Simulation summary

| crystal | symmetry | system | theory | result | measured |
|---|---|---|---|---|---|
| Na2Ti2As2O | I4/mmm | - | r²SCAN | formation energy -1.44 eV/atom | - |
| ZnMg₄O₅ | I4/m | - | r2SCAN+rVV10 | magnetic moment 0.00 μB/atom | - |
| RuScP | Pnma | - | r²SCAN | volume 15.0 Å³/atom | - |
| ZrSiO4 | I41/amd | - | r2SCANh | calculated least direct gap 6.47 eV; calculated band gap with spin-orbit coupling 6.22 eV; density 4.67 g/cm³; energy above competing phases -41 meV/atom | band gap = 7.1 eV (estimate from synchrotron-excited luminescence spectra), density = 4.68 g/cm³ (zircon (high)) |
| Ag₃SmSe₃ | R3̄ | - | r²SCAN | shear modulus 21 GPa; Young's modulus 55 GPa | - |
| YKTe₂ | R3̄m | - | Boltzmann equation in r2SCAN+rVV10 | share of the lattice thermal conductivity that is tunnelling between modes at 300 K by the Boltzmann equation in r2SCAN 2.27 %; ratio of the best direction's lattice thermal conductivity to the worst's at 300 K by the Boltzmann equation in r2SCAN 1.74; lattice thermal conductivity in its worst direction at 300 K by the Boltzmann equation in r2SCAN 2.42 W/(m K); mean width of the phonons, as a share of their frequency, at 300 K by the Boltzmann equation in r2SCAN 1.34 %; mean lattice thermal conductivity at 300 K by the Boltzmann equation in r2SCAN 3.61 W/(m K) | - |
| TlFeMo2O8 | Pnma | (001) surface | r2SCAN+U | surface energy 0.28 J/m2 | - |
| Gd2Os | Pnma | - | r2SCAN+rVV10 | density 11.69 g/cm³; energy above competing phases 60 meV/atom; cohesive energy 5.84 eV/atom; states at Fermi level 0.70 per eV per atom | - |
| orthorhombic MgSiN2 | Pna21 | start: r²SCAN | G0W0@r2SCAN | least direct gap by G0W0 from r2SCAN 6.73 eV; excess of the least direct gap over the band gap by G0W0 from r2SCAN 0.45 eV | MgSiN2 (Pna21): smallest direct gap = 6.35 eV (film, optical transmittance) |
| NiGeB₂O₆ | R3̄ | - | HSE | free path beyond which half of the heat is carried at 300 K by the Boltzmann equation in HSE06 50.0 nm; share of the heat-carrying phonons' scattering that is by four-phonon collisions at 300 K by the Boltzmann equation in HSE06 3.5 % | - |
| TaNbS4 | Pm | - | r2SCAN+rVV10 | calculated band gap 0.20 eV | - |
| Hg2SnSiP4 | I-4 | - | r²SCAN | magnetic moment 0.00 μB/atom | - |